{"compound": "hafnium nitride", "space_group": "#186", "system": "under an applied pressure of 5 GPa", "method": "PET-MAD-S 1.6 (machine-learned potential)", "H − H(P63/mmc) [meV/atom]": 399.4}
{"compound": "MoWSe3Te", "space_group": "#156", "system": "-4.5% [1-100] uniaxial strain, lateral dimensions fixed", "method": "rev-vdW-DF2", "strain-induced change in total energy [meV/atom]": 26.27, "uniaxial tensile stress (negative in compression) [GPa]": -8.960}
{"compound": "Ti2HfSiO8", "space_group": "#12", "system": "(001)-plane biaxial strain: -2%", "method": "PBE", "unit-cell edge length a [Å]": 8.879, "unit-cell parameter b [Å]": 5.866, "cell length c [Å]": 4.719, "ρ_calc [g/cm³]": 5.815, "average nearest-neighbour interatomic distance [Å]": 1.870, "minimum distance from Si to its nearest neighbors [Å]": 1.774}
{"compound": "L21 AlFeCo2", "system": "+0.5% strain applied along the [001] axis", "method": "PBE+rVV10L", "magnetic moment per atom [μB/atom]": 1.2, "lab value": "unstrained AlFeCo2 (Heusler, Fm-3m): saturation moment per atom = 1.3 μB"}
{"compound": "TiMo2NiGe8", "space_group": "Pm", "method": "SevenNet-l3i5 (machine-learned potential)", "bulk modulus K [GPa]": 115}
{"compound": "Nb2TaRb3O9", "space_group": "#8", "system": "using the K3TaNb2O9 cell parameters", "method": "PBE0@PBE", "theoretical VBM–CBM gap [eV]": 4.5}
{"compound": "Al2PAs", "space_group": "#160", "method": "MACE-MPA-0 (machine-learned potential)", "volume [Å³ per atom]": 22}
{"compound": "zirconium germanate", "space_group": "#51", "method": "rigid-ion Morse (force field)", "remark": "without LO-TO splitting", "highest-frequency Γ mode without LO–TO splitting [cm⁻¹]": 1028, "lab value": "ZrGeO4 (I41/a): highest zone-centre phonon = 802 cm⁻¹ (powder, Raman spectroscopy)"}
{"compound": "cinnabar (mercury sulfide)", "space_group": "#154", "system": "(0001)-plane biaxial strain: -2%", "method": "HSE06", "theoretical direct gap Eg,dir [eV]": 1.884, "lab value": "unstrained HgS (P3121): band gap = 2.0 eV (red form)"}
{"compound": "MgCd2ZnS4", "space_group": "Pmmm", "system": "at 3 GPa", "method": "SevenNet-0 (machine-learned potential)", "volume [Å³ per atom]": 19}
{"compound": "Ti2ZrNbSi8", "space_group": "#38", "method": "PBEsol", "D(E) averaged from about 0.4 eV below to about 0.4 eV above EF [states/eV per atom]": 0.340}
{"compound": "ZnHgSSe", "space_group": "#156", "system": "(10-10)-plane biaxial strain: -1.2%", "method": "MACE-MPA-0 (machine-learned potential)", "volume [Å³ per atom]": 25}
{"compound": "Ti4N4SO", "space_group": "#8", "system": "applied [001]–[010] shear of +2.25%", "method": "PBEsol", "average nearest-neighbour interatomic distance [Å]": 1.907, "minimum distance from Ti to its nearest neighbors [Å]": 1.814, "longest Ti–neighbour distance in the first coordination sphere [Å]": 1.917}
{"compound": "scandium oxide", "space_group": "#167", "method": "PET-MAD-S 1.6 (machine-learned potential)", "volume [Å³ per atom]": 12, "lab value": "Sc2O3 (Ia-3): volume = 11.92 Å³/atom (diffraction)"}
{"compound": "Sn3HfO8", "space_group": "#47", "system": "under an applied pressure of 1.5 GPa", "method": "PBEsol", "hole effective mass mh* harmonically averaged over directions [m_e]": 0.970}
{"compound": "hexagonal yttrium oxide", "space_group": "#164", "method": "PBE0", "theoretical direct gap Eg,dir [eV]": 6.930, "lab value": "Y2O3 (Ia-3): band gap = 5.5 eV"}
{"compound": "TiHf2S6", "system": "isolated sheet, isotropic in-plane strain of +0.75%", "method": "PBE", "strain-induced change in total energy [meV/atom]": 1.265, "mean in-plane 2D stress (positive = tensile) [N/m]": 0.724}
{"compound": "VPtS4", "space_group": "C2/m", "method": "optB88-vdW", "remark": "doubtful: it includes the strain energy of another functional's geometry", "formation energy per atom [eV per atom]": -0.7}
{"compound": "In2PAs", "space_group": "#156", "system": "(0001)-plane biaxial strain: +1%", "method": "r2SCAN", "strain-induced change in total energy [meV/atom]": 2.216, "mean biaxial stress (tension positive) [GPa]": 1.290}
{"compound": "TiTaO4", "space_group": "Cmmm", "method": "PBE", "volume [Å³ per atom]": 11}
{"compound": "CaCo2CO", "space_group": "Fmmm", "system": "at 8 GPa", "method": "PBE", "longest Ca–neighbour distance in the first coordination sphere [Å]": 2.951, "volume change [%]": -10.97}
{"compound": "3C-silicon carbide", "space_group": "#216", "system": "(110)-plane biaxial strain: -1.5%", "method": "PBEsol", "ε(0)": 10, "lab value": "unstrained SiC (3C, F-43m): static permittivity = 9.7 (298 K)"}
{"compound": "Pt2Mo-type VNi2", "space_group": "Immm", "system": "at 4.5 GPa", "method": "PBE", "D(E) averaged from about 0.2 eV below to about 0.2 eV above EF [states/eV per atom]": 0.878, "average vF [10⁵ m/s]": 3.418, "direction-averaged Drude plasma frequency [eV]": 5.309, "orientationally averaged ρλ figure of merit [10⁻¹⁶ Ω m²]": 6.661}
{"compound": "Sn3Ag12Sb", "space_group": "#25", "system": "-1.5% strain applied along the [100] axis", "method": "r2SCAN", "unit-cell edge length a [Å]": 4.728, "unit-cell parameter b [Å]": 6.110, "cell length c [Å]": 10.48, "ρ_calc [g/cm³]": 9.720, "average nearest-neighbour interatomic distance [Å]": 2.931, "minimum distance from Ag to its nearest neighbors [Å]": 2.913}